First-principles data

r²SCAN gives hcp Al (biaxial ε∥ = +0.5%, (0001) plane) a calculated bandgap energy of 0.00 eV. When unstrained Al (phase not stated) is measured, the band gap is 0 eV (a metal, no gap). GGA-PBEsol predicts that a nanosheet of BAs has an E_vac − E_CBM of 4.22 eV. GGA-PBE gives Na2CuF4 [P21/c] a maximum site-projected spin moment of 0.714 μB. GGA-PBEsol gives Sr2TiNbO6 [P4/mmm] (biaxial ε∥ = +1.6%, (110) plane) a DOS within ~0.2 eV of EF of 0.215 states/eV per atom, an elastic strain energy of 7.226 meV atom⁻¹ and a direction-averaged in-plane stress σip (positive for tension) of 5.944 GPa. GGA-PBE predicts that ScSn2TaO6 [Amm2] has a mh* (harmonic average over directions) of 0.583 m_e. GGA-PBEsol predicts that Fe3Co2 [I4/mmm] has a net spin moment of 2.26 μB per atom. DFT-LDA predicts that MnZn3 [P4/mmm] (biaxial ε∥ = -0.8%, (001) plane) has a net spin moment of 0.00 μB per atom. DFT-LDA predicts that NiFe [Pm-3m] (remark: doubtful: it includes the strain energy of another functional's geometry) has an energy relative to the P4/mmm phase of 181.3 meV atom⁻¹. r²SCAN predicts that Ta2NbN3 [P-62m] (ε_[0001] = +3%, uniaxial) has a DOS within ~0.4 eV of EF of 0.107 states/eV per atom, an elastic strain energy of 17.89 meV atom⁻¹ and an applied uniaxial stress (σ > 0 for tension) of 16.18 GPa. GGA-PBE predicts that GaAl3PAs3 [R3m] (biaxial ε∥ = +2%, (0001) plane) has an a-axis length of 4.096 Å, a c of 38.97 Å, a mass per unit volume of 3.576 g cm⁻³, an average nearest-neighbor distance ⟨dNN⟩ of 2.460 Å, a shortest Al–X distance (X in the first shell) of 2.390 Å and a longest Al bond length in the first coordination shell of 2.501 Å. SCAN gives MgZnO2 [Pmmn] a calculated bandgap energy of 2.46 eV. When Mg0.5Zn0.5O (alloy) is measured, the band gap is 4.5 eV (film, metastable solid solution). r²SCAN gives Se [Pm-3m] (at 1 gigapascals) a DOS within ~0.2 eV of EF of 0.468 states/eV per atom, a mean Fermi velocity ⟨vF⟩ of 16.50 10⁵ m/s and a relative enthalpy ΔH vs. the C2/m polymorph of 20.02 meV atom⁻¹. GGA-PBE gives Sn3N4 [I-43d] a bulk modulus B0 of 81 GPa. When Sn3N4 (Fd-3m) is measured, the bulk modulus is 158 GPa (powder, high-pressure X-ray diffraction in argon). PET-MAD-S 1.6 (machine-learned potential) predicts that fcc Pt has an isotropic aggregate VP of 3.473 km/s, an aggregate shear-wave velocity VS of 1.175 km/s and a Debye temperature ΘD from the average sound velocity of 159.8 K. In the lab, it shows a longitudinal speed of sound of 4.08 km/s (ultrasonic), a transverse speed of sound of 1.67 km/s (298 K) and a Debye temperature of 225 K (fcc, 298 K). DFT-LDA predicts that CsTlI3 [Pm-3m] has a mass per unit volume of 5.492 g cm⁻³, an average nearest-neighbor distance ⟨dNN⟩ of 3.254 Å, an a-axis length of 6.010 Å and an average distance from the I site to its 2 nearest neighbors of 3.005 Å. GGA-PBE gives Ga5As3Sb2 [R3m] (+0.5% biaxial strain in the (0001) plane) a volume per atom of 26.5 Å^3/atom. HSE06@PBE predicts that InGaP2 [P-4m2] has a calculated bandgap energy of 1.54 eV. When Ga0.5In0.5P (alloy, F-43m) is measured, the band gap is 1.92 eV (298 K, totally disordered alloy, near 1:1 Ga:In). GGA-PBE gives Sr2ZrSnO6 [I4/m] an E_f of -2.71 eV/atom. GGA-PBE predicts that Co7Ir3 [P3m1] has a DOS within ~0.2 eV of EF of 1.180 states/eV per atom, an electron spin polarization in an energy window around EF of -13.43 % and a maximum site-projected spin moment of 1.755 μB. DFT-LDA gives YAlO3 [Imma] a mh* (harmonic average over directions) of 0.989 m_e. PET-OMat-S (machine-learned potential) predicts that CuPt-ordered Ga2PAs [R3m] (remark: without LO-TO splitting) has a highest-frequency Γ mode without LO–TO splitting of 337 cm-1. GGA-PBEsol predicts that Ba2FeSnO6 [P4/mmm] (ε_[001] = -0.75%, uniaxial) has an average transverse strain of 0.196 %. PET-MAD-S 1.6 (machine-learned potential) gives Ta2Nb3N5 [Cm] an E_f of -1.37 eV/atom. GGA-PBE gives Hf3TiSi8 [C222] (+2% biaxial strain in the (001) plane) an a-axis length of 8.716 Å, a lattice parameter b of 9.015 Å, a c of 4.962 Å, a mass per unit volume of 6.883 g cm⁻³, an average nearest-neighbor distance ⟨dNN⟩ of 2.642 Å and a shortest Hf–X distance (X in the first shell) of 2.693 Å.